Task: estimate the r²SCAN result for the (103) surface of ErPt2Si2 [I4/mmm].
Answer: surface energy σ 1.32 J/m^2

Task: estimate the Quantum ESPRESSO (PBE, equivalent core) result for H–Si(O)(O)–O–Si–Br dimers at +0.5% strain.
Answer: ΔBE(O 1s) -0.13 eV and ΔBE(Si 2p, right atom) 1.63 eV

Q: What does r2SCAN+rVV10 give for TiVRe2(110) [Fm-3m]?
A: The surface energy σ is 3.61 J/m^2.

Q: What does r2SCAN+rVV10 give for LiPtInSn [F-43m]?
A: The magnetization M is 0.00 μ_B/atom.

Task: estimate the r²SCAN result for PtBeSi [Pnma].
Answer: V/N 13.2 Å3/atom

Task: estimate the r²SCAN result for Na2BaAgH5 [I4/mcm].
Answer: ΔH_f -0.34 eV atom⁻¹

As measured, CaIn2S4 (Fd-3m) has a volume of 22.33 Å³/atom (diffraction).
Q: What does r2SCAN+rVV10 give for CaIn2S4 [P-3m1]?
A: The V/N is 25.5 Å3/atom.

Task: estimate the r2SCAN+rVV10 result for ZrVGe(001) [I4/mmm].
Answer: surface energy σ 2.02 J/m^2

Q: What does r²SCAN give for TiCuSn(10-12) [P63mc]?
A: The surface energy σ is 1.33 J/m^2.

Task: estimate the r²SCAN result for BaNiSi2(010) [Cmcm] (nonmagnetic calculation).
Answer: surface energy σ 0.43 J/m^2

Q: What does HSE06 give for LiTlF4 [I41/a]?
A: The calculated band gap E_g is 4.82 eV.

Task: estimate the PBEsol result for W3ReGeAs5 [Cm].
Answer: ρ 11.68 g/cm3 and N(E_F) 0.22 per eV per atom